First-principles data

| Crystal | Symmetry | Functional | Calculated direct band gap [eV] | lab value |
|---|---|---|---|---|
| orthorhombic zinc germanium dinitride | Pna2_1 | DFT-HSE06 | 3.29 | band gap 3.4 eV (beta-NaFeO2-type orthorhombic, powder, UV-vis diffuse reflectance) |